LaY3Au4Ge4 (C2/m)
functional: PBEsol
DOS within ~0.4 eV of E$_{F}$: 0.430 states/eV per atom

HfPt4Se9Te (P3m1)
functional: GFN1-xTB (tight binding)
DOS within ~0.4 eV of E$_{F}$: 0.398 states/eV per atom

tetragonal In$_{6}$Pd (#123), neutral antisite palladium on the indium sublattice (Pd$_\text{In}$) (site 3 of 3), 28 atoms/cell
functional: r2SCAN+D3(BJ)-ATM+SOC
DOS within ~0.4 eV of E$_{F}$: 0.402 states/eV per atom

trigonal Sn$_{4}$NbS$_{8}$Se$_{2}$ (#164), bismuth-for-selenium substitution (Bi$_\text{Se}$), substituted fraction x = 1/6
functional: vdW-DF2
remark: doubtful: the cells may differ in a second way, such as a distortion that only some of them made, so their differences needn't come from the stated change
DOS within ~0.4 eV of E$_{F}$: 0.204 states/eV per atom

orthorhombic Pt$_{2}$AuLa (#63)
functional: PBEsol
DOS within ~0.4 eV of E$_{F}$: 0.555 states/eV per atom

tetragonal SnNi$_{2}$Pd (#123)
functional: vdW-DF3-opt1
DOS within ~0.4 eV of E$_{F}$: 0.774 states/eV per atom

cubic W$_{5}$Ta$_{3}$ (#229), neutral antisite tungsten on the tantalum sublattice (W$_\text{Ta}$), 32 atoms/cell
functional: PBEsol
DOS within ~0.4 eV of E$_{F}$: 0.480 states/eV per atom

hexagonal GaIn$_{2}$Mg$_{3}$Ba$_{3}$ (#189)
functional: vdW-DF-cx
DOS within ~0.4 eV of E$_{F}$: 0.826 states/eV per atom

monoclinic Ba$_{4}$SbS$_{2}$ (#11)
functional: HSE06
DOS within ~0.4 eV of E$_{F}$: 0.490 states/eV per atom

tetragonal Co$_{2}$RhTi (#123)
functional: r2SCAN+rVV10
DOS within ~0.4 eV of E$_{F}$: 1.101 states/eV per atom

tetragonal Ag$_{4}$Pd$_{5}$ (#139), neutral missing silver atom (v$_\text{Ag}$), 27 atoms/cell
functional: HSE06
DOS within ~0.4 eV of E$_{F}$: 0.413 states/eV per atom

V2W4CN5 (P3m1)
functional: HSE06
DOS within ~0.4 eV of E$_{F}$: 0.289 states/eV per atom

triclinic Au$_{8}$Ca$_{3}$Si$_{3}$ (#2), copper-for-gold substitution (Cu$_\text{Au}$) (site 4 of 4), substituted fraction x = 1/16
functional: PBEsol
DOS within ~0.4 eV of E$_{F}$: 0.365 states/eV per atom

cubic americium(IV) oxide (#225), neutral missing oxygen atom (v$_\text{O}$), 24 atoms/cell
functional: PBEsol+U
remark: doubtful
DOS within ~0.4 eV of E$_{F}$: 0.483 states/eV per atom
electron spin polarization in an energy window around E$_{F}$: 99.99 %

Sn2Ge7C3 (Cm), B substituting for C (site 2 of 3), 1 in 9
functional: r2SCAN
DOS within ~0.4 eV of E$_{F}$: 0.078 states/eV per atom

trigonal Al$_{4}$Mo$_{3}$Ti$_{5}$N$_{4}$ (#156), gallium-for-aluminum substitution (Ga$_\text{Al}$) (site 3 of 4), Ga doping level: 25%
functional: WC
DOS within ~0.4 eV of E$_{F}$: 0.552 states/eV per atom

Be2Hf (P6/mmm), Ti substituting for Hf, 1 in 12
functional: HSE06
DOS within ~0.4 eV of E$_{F}$: 0.419 states/eV per atom

monoclinic CoHf$_{2}$Si$_{2}$ (#12)
functional: HSE06
DOS within ~0.4 eV of E$_{F}$: 0.421 states/eV per atom

tetragonal Y$_{4}$CS$_{3}$ (#139)
functional: LDA
DOS within ~0.4 eV of E$_{F}$: 0.306 states/eV per atom

hexagonal AlGaPt$_{2}$Zr$_{2}$ (#187), silicon-for-gallium substitution (Si$_\text{Ga}$), substituted fraction x = 1/6
functional: PBEsol
DOS within ~0.4 eV of E$_{F}$: 0.612 states/eV per atom

monoclinic AlFe$_{5}$ (#12), manganese-for-iron substitution (Mn$_\text{Fe}$) (next to 8 Fe), substituted fraction x = 1/20
functional: PBEsol
DOS within ~0.4 eV of E$_{F}$: 1.052 states/eV per atom
electron spin polarization in an energy window around E$_{F}$: -2.73 %
net spin magnetization integrated over the cell: 37.46 μB
highest spin magnetic moment among all atomic sites: 2.239 μB

monoclinic Sn$_{5}$Cu$_{6}$Au (#6), indium-for-tin substitution (In$_\text{Sn}$) (site 4 of 5), substituted fraction x = 1/10
functional: BEEF-vdW
DOS within ~0.4 eV of E$_{F}$: 0.365 states/eV per atom

tetragonal Nb$_{3}$Si$_{2}$ (#127), germanium-for-silicon substitution (Ge$_\text{Si}$), substituted fraction x = 1/12
functional: r2SCAN
DOS within ~0.4 eV of E$_{F}$: 0.540 states/eV per atom

L21 AlCo$_{2}$Ti
functional: rSCAN
DOS within ~0.4 eV of E$_{F}$: 0.338 states/eV per atom
electron spin polarization in an energy window around E$_{F}$: 90.01 %
highest spin magnetic moment among all atomic sites: 0.782 μB
lab value: ordered moment 0.35 μB (for Co)